zinc-blende mercury oxide; PBE; longitudinal speed of sound in a polycrystal 3.018 km/s
ordered Sn0.5Ge0.25Si0.25O2 (I-4, tetragonal); MACE-MPA-0+D3(BJ) (machine-learned potential) (remark: without LO-TO splitting); top optical phonon 839 cm-1
C, sheet; revPBE; lowest optical phonon at the zone centre (negative if imaginary) 861.4 cm⁻¹
P1 Se4 V1 (P-6m2, hexagonal); PW91 (remark: doubtful: it includes the strain energy of another functional's geometry); energy of formation -0.20 eV/atom
InAlCdO4 (R3m); PBEsol; volume 12.3 Å³/atom
Nb1 O6 Sc2 Sr1 (R32, rhombohedral); AM05; density of states at the Fermi level 0.584 states/eV per atom
TiMoTe4 (P-6m2), -1.2% biaxial strain in the (0001) plane; LDA; volume 24.2 Å³/atom
AlAsO4 (aluminum orthoarsenate) (I-4, tetragonal); LDA; energy of formation -2.09 eV/atom; vs expt.: AlAsO4 (P3121): formation enthalpy -1431.1 kJ/mol (298.15 K)
Ge1 I3 Tl1 (R3m, rhombohedral); HSE06@PBE; theoretical smallest direct gap 1.289 eV
Al1 In2 N3 (C2/c, monoclinic); LDA; hole mass (harmonic mean over directions) 0.744 m_e
WMo2Si6 (C222), -0.5% biaxial strain in the (010) plane; SCAN (remark: doubtful: the gap is so narrow that the bands may be crossed or inverted); theoretical band gap 0.13 eV
ordered GeS0.25Se0.75 (Pm, monoclinic); rev-vdW-DF2; theoretical smallest direct gap 0.975 eV
Ba1 Ni1 S2 (P4/nmm, tetragonal), -1% strain applied along the [110] axis; vdW-DF2; energy relative to the unstrained cell 1.099 meV/atom; uniaxial stress, positive in tension -1.251 GPa
Cl6 Fe1 Ti1 (R3, rhombohedral); optB88-vdW; volume 21.8 Å³/atom
1T-platinum(IV) selenide (P-3m1, trigonal), -3% axial strain along [1-100] at fixed cross-section; optB88-vdW (remark: doubtful: it relaxed to a cell whose proportions differ from the given one's by over 8%); lowest optical phonon at the zone centre (negative if imaginary) 160.6 cm⁻¹
Hf1 Nb1 P2 (P-6m2, hexagonal), +0.75% strain applied along the [1-100] axis; PBEsol; volume 16.7 Å³/atom
NiO (nickel monoxide) (Fm-3m, cubic); PBE (remark: not the ground state); volume 9.5 Å³/atom; vs expt.: volume 9.12 Å³/atom (diffraction)
Ir1 O4 Ru1 (Cmmm, orthorhombic); LDA; bulk modulus 324 GPa
ordered Sc0.8Al0.2N (C2/m, monoclinic); PBE; elastic Debye temperature 879.4 K
Al3 As1 P2 (Imm2, orthorhombic); PET-OMat-S+D3(BJ) (machine-learned potential); energy of formation -0.52 eV/atom
Mg1 Pb1 S2 (R3m, rhombohedral); LDA; mean electron mass 0.51 m_e
C1 S1 Sc2 (P3m1, trigonal), (0001) in-plane biaxial strain of -2.25%, no out-of-plane cell relaxation; PET-OMat-S (machine-learned potential); energy relative to the unstrained cell 10.96 meV/atom; mean in-plane stress, positive in tension -4.070 GPa
Br1 Cl5 Cs2 In1 Sb1 (I4mm, tetragonal); PBE; theoretical band gap 0.91 eV
SiTiN2 (R-3m), at 15 GPa; PET-OMAD-S (machine-learned potential); volume 8.0 Å³/atom
ordered InGa0.5Al0.5S3 (P-6m2, hexagonal); GW (G0W0@PBE); theoretical band gap 1.23 eV
C1 N2 Ti3 (C2/c, monoclinic); GFN1-xTB (tight binding); bulk modulus 246 GPa
Ni1 Pt1 (Pm-3m, cubic), at 1.5 GPa; r2SCAN; theoretical band gap 0.00 eV; vs expt.: Pt0.5Ni0.5 (alloy, disordered fcc, Fm-3m) at ambient pressure: band gap 0 eV (a metal, no gap)
Ni5 Pd2 Pt1 Si8 (Pm, monoclinic); r2SCAN+rVV10 (remark: doubtful: it includes the strain energy of another functional's geometry); energy of formation -0.50 eV/atom
Mo1 N3 Ti2 (P-3m1, trigonal), at 10 GPa; PBE; density of states within about 0.2 eV of the Fermi level 0.485 states/eV per atom
hexagonal yttrium disilicide, biaxially strained by +1% in the (0001) plane; LDA; density of states within about 0.2 eV of the Fermi level 0.608 states/eV per atom; energy relative to the unstrained cell 2.122 meV/atom; mean in-plane stress, positive in tension 1.970 GPa
CdHg4S5 (Imm2); r2SCAN; shear modulus (Hill average) 15.05 GPa; Young's modulus (Hill average) 41.62 GPa; Poisson's ratio (Hill average) 0.382; longitudinal speed of sound in a polycrystal 3.394 km/s; transverse speed of sound in a polycrystal 1.481 km/s; elastic Debye temperature 168.1 K
Br1 P1 Si1 (Ima2, orthorhombic), in the unit cell of SiPI; HSE06; theoretical smallest direct gap 2.130 eV